Calculated properties

Pb₂SSe in No. 160; LDA (VWN); calculated smallest direct gap 1.060 eV [experiment: PbS0.5Se0.5 (alloy, Fm-3m): band gap 0.33 eV (300 K)]
TaCo₄Ge₆ in No. 121; BLYP (remark: doubtful: the average over energy may be far from the value at the Fermi level itself, and can even change the other way); density of states within about 0.4 eV of the Fermi level 0.554 states/eV per atom
Pd4In3 in R-3; PET-OMAD-S (machine-learned potential); volume 16.8 Å³ per atom
MnNi₅Al in No. 123; DFT (PBEsol) (remark: not the ground state); density 7.572 g/cm³; mean distance to the nearest neighbour 2.422 Å; lattice constant a 3.484 Å; lattice constant c 6.784 Å; mean distance from the Ni site to its first shell of neighbours 2.513 Å